Relaxed structures from a DFT study of Al on Sb's site in Sb2Se3 (Pnma)

They can include metastable forms and reference structures, such as a clean host or a free molecule. Learned potentials proposed many of the starting structures, and made any amorphous part.

A periodic cell (AlSb23Se36, charge -2), relaxed in r2SCAN+rVV10 with forces of up to 0.13 eV/Å left:
60
Lattice="0 0 -11.609 0 -11.9659 0 -12.0115 0 0" pbc="T T T"
Sb -4.276 -4.973 -11.163
Sb -4.254 -8.928 -11.139
Sb -4.22 -0.981 -11.112
Se -10.501 -9.007 -10.959
Se -10.47 -5.127 -11.04
Se -10.289 -1.182 -11.047
Se -6.67 -8.988 -10.089
Se -6.654 -5.008 -10.115
Se -6.636 -1.024 -10.114
Al -11.231 -11.167 -9.911
Sb -11.689 -3.015 -9.754
Sb -11.742 -7.013 -9.705
Se -3.572 -10.929 -9.322
Se -3.504 -6.987 -9.319
Se -3.476 -3.012 -9.334
Se -0.675 -0.423 -8.376
Se -9.46 -10.896 -8.174
Se -9.58 -3.064 -8.054
Se -9.555 -6.975 -8.048
Sb -5.762 -10.941 -7.793
Sb -5.686 -6.941 -7.756
Sb -5.657 -2.967 -7.733
Se -0.711 -8.906 -7.22
Se -0.698 -4.888 -7.145
Sb -10.925 -1.091 -6.509
Sb -10.289 -9.106 -6.381
Se -4.53 -8.963 -6.425
Se -4.45 -4.968 -6.413
Se -4.476 -0.965 -6.439
Sb -10.27 -5.049 -6.274
Sb -1.396 -2.604 -5.425
Sb -1.763 -6.853 -5.271
Sb -1.829 -10.795 -5.205
Se -7.551 -7.025 -5.151
Se -7.514 -3.041 -5.176
Se -7.57 -11.051 -5.15
Se -11.403 -11.031 -4.413
Se -11.409 -6.982 -4.205
Se -11.332 -3.099 -3.928
Sb -6.298 -1.046 -3.852
Sb -6.376 -9.043 -3.822
Sb -6.328 -5.032 -3.812
Se -2.578 -4.943 -3.504
Se -2.545 -8.972 -3.418
Se -2.47 -0.86 -3.414
Se -8.524 -5.007 -2.261
Se -8.473 -1.02 -2.277
Se -8.551 -9.007 -2.242
Sb -0.38 -4.987 -2.14
Sb -0.276 -1.006 -1.908
Sb -0.326 -9.035 -1.749
Se -5.328 -10.979 -1.5
Se -5.374 -6.983 -1.489
Se -5.312 -3.009 -1.491
Se -1.497 -2.933 -0.6
Se -1.59 -7.162 -0.495
Sb -7.722 -2.993 -0.475
Sb -7.7 -10.99 -0.45
Sb -7.77 -6.993 -0.435
Se -1.261 -11.04 -0.174

A periodic cell (AlSb23Se36), relaxed in r2SCAN+rVV10:
60
Lattice="0 0 -11.609 0 -11.9659 0 -12.0115 0 0" pbc="T T T"
Sb -4.307 -8.951 -11.15
Sb -4.283 -4.946 -11.141
Sb -4.289 -0.964 -11.147
Se -10.541 -5.137 -11.002
Se -10.498 -1.064 -11.036
Se -10.782 -9.261 -10.837
Se -6.679 -8.958 -10.086
Se -6.659 -4.984 -10.082
Se -6.672 -0.981 -10.097
Sb -11.681 -3.024 -9.68
Al -11.01 -11.263 -9.483
Sb -11.73 -7.087 -9.522
Se -3.479 -10.939 -9.364
Se -3.467 -6.968 -9.344
Se -3.473 -2.971 -9.348
Se -9.528 -7.019 -8.059
Se -9.483 -3.037 -8.132
Se -9.199 -10.889 -8
Se -0.417 -0.586 -7.861
Sb -5.637 -10.927 -7.777
Sb -5.632 -6.94 -7.779
Sb -5.646 -2.943 -7.766
Se -0.63 -4.997 -7.337
Se -0.611 -8.975 -7.24
Se -4.472 -8.932 -6.405
Se -4.487 -4.934 -6.405
Se -4.465 -0.954 -6.423
Sb -10.207 -0.948 -6.437
Sb -10.272 -4.952 -6.253
Sb -10.237 -8.929 -6.148
Sb -1.691 -7.001 -5.48
Sb -1.736 -10.923 -5.34
Sb -1.806 -3.038 -5.28
Se -7.569 -7.015 -5.175
Se -7.571 -2.986 -5.18
Se -7.513 -11.005 -5.112
Se -11.351 -11.024 -4.352
Se -11.374 -2.925 -4.443
Se -11.354 -6.962 -4.339
Sb -6.427 -4.999 -3.812
Sb -6.359 -1.029 -3.783
Sb -6.411 -8.984 -3.748
Se -2.474 -8.989 -3.615
Se -2.494 -4.939 -3.576
Se -2.541 -1.022 -3.546
Se -8.603 -8.965 -2.217
Se -8.589 -4.973 -2.237
Se -8.543 -1.003 -2.236
Sb -0.388 -0.962 -1.987
Sb -0.373 -9.034 -1.895
Sb -0.302 -4.964 -1.926
Se -5.408 -10.953 -1.469
Se -5.42 -6.951 -1.486
Se -5.386 -3.005 -1.47
Se -1.648 -11.008 -0.664
Se -1.596 -6.964 -0.719
Se -1.532 -2.976 -0.613
Sb -7.795 -10.966 -0.42
Sb -7.795 -6.952 -0.414
Sb -7.776 -2.972 -0.418

A periodic cell (AlSb23Se36, charge -1, atomic moments summing to 0.4 μB), relaxed in r2SCAN+rVV10 with forces of up to 0.11 eV/Å left:
60
Lattice="0 0 -11.609 0 -11.9659 0 -12.0115 0 0" pbc="T T T"
Sb -4.283 -8.972 -11.179
Sb -4.257 -4.956 -11.16
Sb -4.279 -0.962 -11.183
Se -10.49 -5.129 -11.03
Se -10.363 -1.164 -11.046
Se -10.534 -9.066 -10.912
Se -6.68 -8.985 -10.116
Se -6.655 -5.002 -10.118
Se -6.66 -1.012 -10.122
Al -11.348 -11.207 -9.915
Sb -11.732 -3.066 -9.746
Sb -11.787 -6.964 -9.575
Se -3.54 -10.948 -9.361
Se -3.47 -6.988 -9.358
Se -3.469 -2.992 -9.368
Se -9.49 -10.85 -8.218
Se -9.525 -3.066 -8.145
Se -0.595 -0.542 -8.113
Se -9.604 -6.944 -8.037
Sb -5.708 -10.94 -7.777
Sb -5.634 -6.949 -7.783
Sb -5.65 -2.959 -7.788
Se -0.728 -8.929 -7.204
Se -0.726 -4.941 -7.187
Sb -10.409 -0.872 -6.678
Se -4.49 -8.957 -6.418
Se -4.471 -4.947 -6.413
Se -4.476 -0.962 -6.445
Sb -10.314 -8.978 -6.253
Sb -10.322 -4.922 -6.22
Sb -1.688 -7.018 -5.36
Se -7.572 -11.025 -5.184
Sb -1.806 -10.91 -5.166
Se -7.562 -7.035 -5.196
Se -7.575 -3.015 -5.2
Sb -1.816 -3.009 -5.087
Se -11.353 -11.024 -4.401
Se -11.343 -6.999 -4.263
Se -11.393 -2.914 -4.238
Sb -6.361 -1.029 -3.851
Sb -6.379 -9.023 -3.819
Sb -6.409 -5.014 -3.848
Se -2.466 -9.049 -3.424
Se -2.528 -4.939 -3.444
Se -2.495 -0.902 -3.31
Se -8.574 -9.002 -2.254
Se -8.572 -4.996 -2.263
Se -8.526 -1.017 -2.268
Sb -0.241 -4.975 -1.938
Sb -0.171 -0.978 -1.931
Sb -0.197 -9.052 -1.694
Se -5.36 -10.967 -1.516
Se -5.391 -6.988 -1.523
Se -5.348 -3.015 -1.512
Se -1.534 -6.979 -0.639
Se -1.458 -2.961 -0.596
Sb -7.794 -10.976 -0.454
Sb -7.769 -6.993 -0.451
Sb -7.738 -3.001 -0.448
Se -1.301 -11.024 -0.169

A periodic cell (AlSb23Se36), relaxed in r2SCAN+rVV10:
60
Lattice="0 0 -11.609 0 -11.9659 0 -12.0115 0 0" pbc="T T T"
Sb -4.244 -8.962 -11.275
Sb -4.242 -0.947 -11.268
Sb -4.313 -4.952 -11.141
Se -10.458 -9.023 -10.951
Se -10.517 -5.045 -10.963
Se -10.479 -1.073 -10.942
Se -6.731 -9.191 -10.398
Se -6.725 -0.745 -10.388
Se -6.684 -4.973 -10.075
Sb -11.659 -11.017 -9.612
Sb -11.693 -7.043 -9.621
Sb -11.712 -3.042 -9.616
Se -3.468 -10.946 -9.409
Se -3.553 -7.012 -9.372
Se -3.562 -2.922 -9.362
Se -9.496 -10.999 -8.032
Se -9.527 -7.008 -8.043
Se -9.54 -3.025 -8.045
Sb -5.606 -10.931 -7.782
Sb -5.696 -6.959 -7.777
Sb -5.708 -2.937 -7.764
Se -0.651 -8.993 -7.266
Se -0.656 -5.005 -7.276
Se -0.656 -1.008 -7.273
Se -4.555 -4.942 -6.47
Se -4.464 -8.932 -6.417
Se -4.47 -0.951 -6.414
Sb -10.272 -9.008 -6.235
Sb -10.28 -5.021 -6.238
Sb -10.278 -1.037 -6.239
Sb -1.744 -6.981 -5.351
Sb -1.732 -10.966 -5.336
Sb -1.747 -2.983 -5.348
Se -7.527 -10.976 -5.182
Se -7.599 -7.025 -5.125
Se -7.614 -2.951 -5.127
Se -11.365 -10.986 -4.285
Se -11.378 -6.989 -4.299
Se -11.378 -3.018 -4.304
Sb -6.365 -9.006 -3.792
Sb -6.488 -4.986 -3.754
Sb -6.387 -0.979 -3.776
Se -2.469 -8.967 -3.536
Se -2.546 -4.987 -3.546
Se -2.467 -1.009 -3.534
Se -8.62 -4.969 -2.213
Se -8.429 -9.205 -2.059
Sb -0.301 -8.942 -1.974
Sb -0.386 -4.969 -1.972
Sb -0.298 -0.993 -1.965
Se -8.444 -0.743 -2.024
Se -5.049 -10.954 -1.701
Se -5.396 -6.942 -1.498
Se -5.396 -2.997 -1.496
Al -7.192 -10.953 -0.663
Se -1.446 -10.946 -0.603
Se -1.553 -6.973 -0.618
Se -1.553 -2.954 -0.616
Sb -7.777 -7.052 -0.419
Sb -7.772 -2.909 -0.406

A periodic cell (AlSb23Se36), relaxed in r2SCAN+rVV10:
60
Lattice="0 0 -11.609 0 -11.9659 0 -12.0115 0 0" pbc="T T T"
Sb -4.274 -0.714 -11.276
Sb -4.279 -8.738 -11.25
Sb -4.338 -4.731 -11.132
Se -10.447 -9.198 -10.96
Se -10.528 -5.193 -10.969
Se -10.521 -1.232 -10.945
Se -6.763 -8.99 -10.379
Se -6.765 -0.541 -10.384
Se -6.716 -4.774 -10.073
Sb -11.67 -11.16 -9.603
Sb -11.674 -7.213 -9.634
Sb -11.729 -3.206 -9.592
Se -3.498 -10.76 -9.403
Se -3.568 -6.81 -9.367
Se -3.596 -2.72 -9.361
Se -9.504 -11.162 -8.026
Se -9.52 -7.162 -8.04
Se -9.544 -3.177 -8.048
Sb -5.64 -10.737 -7.772
Sb -5.725 -6.764 -7.777
Sb -5.743 -2.745 -7.766
Se -0.655 -9.149 -7.279
Se -0.668 -5.158 -7.284
Se -0.684 -1.164 -7.29
Se -4.59 -4.742 -6.467
Se -4.486 -8.737 -6.423
Se -4.505 -0.76 -6.405
Sb -10.282 -9.204 -6.227
Sb -10.289 -5.216 -6.238
Sb -10.304 -1.227 -6.242
Sb -1.727 -7.169 -5.351
Sb -1.755 -3.174 -5.353
Sb -1.735 -11.155 -5.342
Se -7.545 -10.784 -5.173
Se -7.603 -6.839 -5.137
Se -7.638 -2.765 -5.106
Se -11.363 -11.137 -4.287
Se -11.358 -7.141 -4.287
Se -11.392 -3.17 -4.298
Sb -6.383 -8.814 -3.78
Sb -6.406 -0.793 -3.755
Sb -6.506 -4.807 -3.743
Se -2.553 -5.146 -3.554
Se -2.476 -9.116 -3.548
Se -2.492 -1.15 -3.537
Se -8.639 -4.792 -2.211
Se -8.449 -8.995 -2.069
Sb -0.314 -9.097 -1.989
Sb -0.393 -5.108 -1.979
Sb -0.326 -1.139 -1.954
Se -8.478 -0.527 -2.005
Se -5.08 -10.758 -1.693
Se -5.401 -6.745 -1.502
Se -5.41 -2.8 -1.511
Se -1.472 -11.089 -0.602
Al -7.228 -10.727 -0.65
Se -1.546 -7.121 -0.62
Se -1.577 -3.101 -0.621
Sb -7.789 -6.819 -0.425
Sb -7.781 -2.674 -0.397

A periodic cell (AlSb23Se36), relaxed in r2SCAN+rVV10:
60
Lattice="0 0 -11.609 0 -11.9659 0 -12.0115 0 0" pbc="T T T"
Sb -4.287 -0.873 -11.26
Sb -4.198 -8.885 -11.128
Sb -4.29 -4.857 -11.141
Se -10.453 -9.023 -10.912
Se -10.493 -5.036 -10.926
Se -10.471 -1.066 -10.933
Se -6.812 -0.62 -10.467
Se -6.595 -8.986 -10.093
Se -6.659 -4.965 -10.049
Sb -11.658 -11.018 -9.596
Sb -11.689 -7.04 -9.609
Sb -11.703 -3.036 -9.601
Se -3.598 -2.847 -9.357
Se -3.464 -10.959 -9.339
Se -3.455 -6.941 -9.312
Se -9.502 -11 -8
Se -9.526 -7.005 -8.007
Se -9.544 -3.011 -8.013
Sb -5.672 -6.976 -7.866
Sb -5.625 -10.906 -7.754
Sb -5.721 -2.952 -7.692
Se -0.658 -8.99 -7.243
Se -0.658 -4.995 -7.24
Se -0.663 -1 -7.231
Se -4.501 -8.942 -6.392
Se -4.535 -4.913 -6.444
Se -4.483 -0.961 -6.358
Sb -10.28 -9.003 -6.217
Sb -10.28 -5.023 -6.204
Sb -10.283 -1.036 -6.205
Sb -1.745 -10.966 -5.307
Sb -1.754 -6.977 -5.336
Sb -1.747 -2.99 -5.323
Se -7.589 -3.032 -5.154
Se -7.522 -10.996 -5.14
Se -7.646 -7.062 -5.054
Se -11.388 -6.986 -4.288
Se -11.381 -3.015 -4.26
Se -11.381 -10.977 -4.248
Sb -6.311 -1.034 -3.884
Sb -6.467 -5.05 -3.761
Sb -6.371 -9.021 -3.718
Se -2.485 -8.952 -3.507
Se -2.54 -4.989 -3.515
Se -2.477 -1.009 -3.505
Se -8.582 -5.003 -2.169
Se -8.482 -0.913 -2.184
Sb -0.378 -4.964 -1.958
Sb -0.306 -0.987 -1.954
Se -8.405 -9.265 -1.925
Sb -0.324 -8.948 -1.947
Se -5.065 -10.942 -1.714
Se -5.374 -2.996 -1.456
Se -5.361 -6.957 -1.43
Al -7.257 -11.19 -0.875
Se -1.462 -10.948 -0.573
Se -1.54 -6.962 -0.58
Se -1.545 -2.96 -0.591
Sb -7.794 -2.94 -0.452
Sb -7.695 -7.046 -0.276

A periodic cell (AlSb47Se72), relaxed in r2SCAN+rVV10:
120
Lattice="0 11.9659 11.609 0 11.9659 -11.609 -12.0115 0 11.609" pbc="T T T"
Se -0.629 10.974 -7.3
Se -0.632 14.959 -7.297
Sb -1.727 8.98 -5.357
Sb -1.717 12.966 -5.348
Sb -6.363 10.979 -3.794
Se -2.533 6.983 -3.56
Se -2.513 10.975 -3.544
Se -2.513 14.954 -3.542
Se -8.528 10.983 -2.233
Sb -0.309 3.008 -1.997
Sb -0.367 6.986 -1.984
Sb -0.343 10.969 -1.973
Sb -0.341 14.956 -1.975
Sb -0.367 18.939 -1.986
Se -5.373 8.974 -1.48
Se -5.362 12.979 -1.473
Se -5.376 16.984 -1.483
Se -1.527 4.98 -0.626
Se -1.538 8.98 -0.618
Se -1.52 12.965 -0.617
Se -1.538 16.948 -0.621
Se -1.525 20.95 -0.624
Sb -7.755 8.945 -0.435
Sb -7.746 12.975 -0.428
Sb -4.274 6.969 0.456
Sb -4.261 10.98 0.457
Sb -4.265 14.99 0.455
Sb -4.274 19.003 0.452
Se -10.453 10.966 0.636
Se -6.652 6.958 1.51
Se -6.637 10.974 1.52
Se -6.639 14.985 1.52
Sb -11.639 12.97 1.977
Se -3.54 4.928 2.221
Se -3.537 21.035 2.217
Se -3.483 8.972 2.265
Se -3.461 12.983 2.256
Se -3.484 16.993 2.261
Se -9.47 8.983 3.549
Se -9.459 12.968 3.548
Se -9.474 16.95 3.551
Sb -5.669 4.98 3.849
Sb -5.666 8.988 3.79
Sb -5.637 12.983 3.818
Sb -5.667 16.982 3.785
Sb -5.668 20.987 3.843
Se -0.634 6.97 4.311
Se -0.633 10.972 4.312
Se -0.631 14.96 4.311
Se -0.628 18.96 4.305
Se -4.501 19.019 5.147
Se -4.436 2.983 5.184
Se -4.501 6.946 5.154
Se -4.467 10.964 5.174
Se -4.469 15 5.172
Se -4.436 22.975 5.185
Sb -10.256 6.991 5.355
Sb -10.256 10.976 5.355
Sb -10.259 14.954 5.356
Sb -10.26 18.941 5.358
Sb -1.732 8.982 6.243
Sb -1.726 12.967 6.246
Sb -1.727 16.95 6.242
Sb -1.732 4.986 6.254
Se -7.523 1.01 6.438
Se -7.539 4.979 6.428
Se -7.515 12.98 6.414
Se -7.537 20.975 6.423
Se -7.577 9.016 6.479
Se -7.581 16.942 6.478
Se -11.358 5.003 7.292
Se -11.356 8.978 7.301
Se -11.349 12.967 7.316
Se -11.36 16.954 7.305
Sb -6.362 3.003 7.814
Sb -6.407 7 7.819
Sb -6.334 11.002 7.791
Sb -6.332 14.952 7.787
Sb -6.406 18.951 7.814
Se -2.486 10.961 8.049
Se -2.484 14.976 8.048
Se -2.536 6.984 8.053
Se -8.526 3.005 9.376
Se -8.554 7.002 9.368
Se -8.552 18.951 9.368
Se -8.406 11.228 9.533
Se -8.406 14.732 9.531
Sb -0.31 10.953 9.613
Se -5.027 12.981 9.881
Se -5.373 8.985 10.091
Se -5.374 16.977 10.094
Al -7.172 12.981 10.918
Se -1.446 12.966 10.985
Sb -7.758 5.042 11.173
Sb -7.75 9.113 11.181
Sb -7.752 16.845 11.18
Sb -4.226 11.027 11.92
Sb -4.228 14.947 11.919
Se -10.453 3.006 12.244
Se -10.479 6.988 12.237
Se -10.465 10.963 12.243
Se -10.464 14.966 12.24
Se -10.477 18.947 12.237
Se -6.717 11.232 12.796
Se -6.715 14.729 12.797
Se -6.651 7.037 13.117
Sb -11.65 4.996 13.599
Sb -11.658 8.983 13.597
Sb -11.632 12.969 13.602
Sb -11.654 16.953 13.592
Sb -11.649 20.944 13.601
Se -3.482 12.983 13.793
Se -9.482 8.978 15.16
Se -9.462 12.965 15.167
Se -9.479 16.951 15.157
Sb -5.6 12.98 15.45
Sb -10.256 10.968 16.969
Sb -10.254 14.963 16.967
Se -11.362 8.966 18.903
Se -11.359 12.968 18.917

A periodic cell (AlSb23Se36), relaxed in r2SCAN+rVV10:
60
Lattice="0 0 -11.609 0 -11.9659 0 -12.0115 0 0" pbc="T T T"
Sb -4.281 -8.833 -11.266
Sb -4.274 -0.809 -11.282
Sb -4.339 -4.825 -11.142
Se -10.47 -9.151 -10.964
Se -10.538 -5.159 -10.971
Se -10.514 -1.191 -10.951
Se -6.767 -9.082 -10.398
Se -6.763 -0.632 -10.403
Se -6.712 -4.865 -10.08
Sb -11.678 -11.129 -9.612
Sb -11.699 -7.166 -9.631
Sb -11.732 -3.167 -9.607
Se -3.502 -10.844 -9.412
Se -3.576 -6.904 -9.379
Se -3.594 -2.806 -9.372
Se -9.537 -7.131 -8.05
Se -9.556 -3.143 -8.051
Se -9.513 -11.123 -8.036
Sb -5.643 -10.829 -7.778
Sb -5.728 -6.853 -7.782
Sb -5.739 -2.836 -7.773
Se -0.664 -9.112 -7.276
Se -0.673 -5.121 -7.291
Se -0.682 -1.128 -7.283
Se -4.58 -4.835 -6.481
Se -4.487 -8.828 -6.43
Se -4.501 -0.847 -6.413
Sb -10.286 -9.161 -6.238
Sb -10.298 -5.177 -6.246
Sb -10.302 -1.186 -6.242
Sb -1.767 -3.122 -5.35
Sb -1.744 -11.108 -5.343
Sb -1.747 -7.123 -5.347
Se -7.548 -10.87 -5.186
Se -7.614 -6.924 -5.143
Se -7.635 -2.85 -5.13
Se -11.374 -11.1 -4.293
Se -11.377 -7.105 -4.295
Se -11.398 -3.135 -4.309
Sb -6.387 -8.901 -3.792
Sb -6.512 -4.888 -3.759
Sb -6.403 -0.877 -3.776
Se -2.563 -5.105 -3.552
Se -2.487 -9.08 -3.545
Se -2.492 -1.12 -3.537
Se -8.643 -4.874 -2.224
Se -8.456 -9.087 -2.076
Sb -0.32 -9.06 -1.979
Sb -0.401 -5.075 -1.981
Sb -0.321 -1.105 -1.959
Se -8.474 -0.626 -2.026
Se -5.077 -10.847 -1.714
Se -5.415 -6.832 -1.506
Se -5.416 -2.889 -1.516
Al -7.222 -10.826 -0.669
Se -1.478 -11.06 -0.608
Se -1.564 -7.084 -0.626
Se -1.579 -3.065 -0.625
Sb -7.799 -6.922 -0.43
Sb -7.791 -2.776 -0.415

A periodic cell (AlSb23Se36), relaxed in HSE06:
60
Lattice="0 0 -11.609 0 -11.9659 0 -12.0115 0 0" pbc="T T T"
Sb -4.263 -8.967 -11.293
Sb -4.261 -0.934 -11.287
Sb -4.33 -4.95 -11.149
Se -10.47 -9.016 -10.935
Se -10.515 -5.041 -10.944
Se -10.491 -1.075 -10.929
Se -6.714 -9.192 -10.403
Se -6.707 -0.744 -10.396
Se -6.671 -4.974 -10.088
Sb -11.627 -11.018 -9.603
Sb -11.655 -7.034 -9.604
Sb -11.674 -3.048 -9.599
Se -3.501 -10.944 -9.441
Se -3.578 -7.013 -9.405
Se -3.589 -2.917 -9.395
Se -9.517 -10.999 -8.001
Se -9.538 -7.01 -8.014
Se -9.549 -3.026 -8.017
Sb -5.575 -10.931 -7.783
Sb -5.663 -6.952 -7.797
Sb -5.675 -2.943 -7.783
Se -0.638 -8.991 -7.253
Se -0.641 -5.004 -7.263
Se -0.642 -1.008 -7.259
Se -4.565 -4.943 -6.479
Se -4.473 -8.929 -6.434
Se -4.476 -0.959 -6.433
Sb -10.287 -9.009 -6.228
Sb -10.295 -5.025 -6.231
Sb -10.291 -1.043 -6.231
Sb -1.726 -6.982 -5.353
Sb -1.728 -2.978 -5.35
Sb -1.718 -10.963 -5.342
Se -7.525 -10.975 -5.163
Se -7.594 -7.027 -5.11
Se -7.61 -2.951 -5.108
Se -11.377 -10.985 -4.3
Se -11.388 -6.988 -4.313
Se -11.387 -3.02 -4.318
Sb -6.402 -9.006 -3.777
Sb -6.42 -0.981 -3.768
Sb -6.52 -4.99 -3.744
Se -2.465 -8.968 -3.561
Se -2.524 -4.986 -3.572
Se -2.461 -1.004 -3.56
Se -8.596 -4.971 -2.177
Se -8.409 -9.204 -2.03
Sb -0.341 -8.945 -1.99
Sb -0.413 -4.969 -1.984
Sb -0.336 -0.991 -1.982
Se -8.42 -0.748 -2.005
Se -5.034 -10.952 -1.7
Se -5.417 -6.945 -1.482
Se -5.418 -2.993 -1.479
Al -7.162 -10.956 -0.656
Se -1.445 -10.949 -0.622
Se -1.541 -6.973 -0.632
Se -1.542 -2.957 -0.631
Sb -7.765 -7.059 -0.407
Sb -7.762 -2.905 -0.396

A periodic cell (AlSb23Se36), relaxed in DD-RSH-CAM:
60
Lattice="0 0 -11.609 0 -11.9659 0 -12.0115 0 0" pbc="T T T"
Sb -4.256 -8.966 -11.292
Sb -4.254 -0.937 -11.285
Sb -4.325 -4.951 -11.148
Se -10.515 -5.043 -10.952
Se -10.468 -9.016 -10.942
Se -10.49 -1.079 -10.936
Se -6.717 -9.193 -10.4
Se -6.709 -0.743 -10.392
Se -6.674 -4.974 -10.081
Sb -11.636 -11.019 -9.608
Sb -11.668 -7.036 -9.609
Sb -11.687 -3.05 -9.603
Se -3.494 -10.945 -9.434
Se -3.572 -7.015 -9.398
Se -3.583 -2.916 -9.388
Se -9.513 -11 -8.007
Se -9.535 -7.01 -8.021
Se -9.546 -3.026 -8.024
Sb -5.584 -10.93 -7.779
Sb -5.673 -6.95 -7.79
Sb -5.685 -2.943 -7.776
Se -0.641 -8.991 -7.258
Se -0.645 -5.004 -7.268
Se -0.646 -1.008 -7.264
Se -4.562 -4.942 -6.472
Se -4.471 -8.927 -6.425
Se -4.474 -0.957 -6.424
Sb -10.281 -9.009 -6.228
Sb -10.289 -5.025 -6.231
Sb -10.286 -1.043 -6.231
Sb -1.732 -6.982 -5.353
Sb -1.734 -2.979 -5.351
Sb -1.723 -10.963 -5.342
Se -7.526 -10.975 -5.172
Se -7.595 -7.027 -5.12
Se -7.611 -2.951 -5.118
Se -11.373 -10.986 -4.295
Se -11.385 -6.989 -4.308
Se -11.384 -3.02 -4.313
Sb -6.393 -9.006 -3.781
Sb -6.411 -0.981 -3.772
Sb -6.512 -4.991 -3.747
Se -2.468 -8.968 -3.555
Se -2.528 -4.985 -3.566
Se -2.463 -1.004 -3.553
Se -8.602 -4.97 -2.184
Se -8.413 -9.207 -2.034
Sb -0.328 -8.944 -1.986
Sb -0.402 -4.968 -1.98
Sb -0.323 -0.989 -1.978
Se -8.425 -0.744 -2.006
Se -5.036 -10.952 -1.706
Se -5.415 -6.944 -1.489
Se -5.416 -2.994 -1.486
Al -7.166 -10.955 -0.657
Se -1.447 -10.947 -0.616
Se -1.543 -6.972 -0.625
Se -1.543 -2.955 -0.625
Sb -7.771 -7.059 -0.406
Sb -7.767 -2.904 -0.395
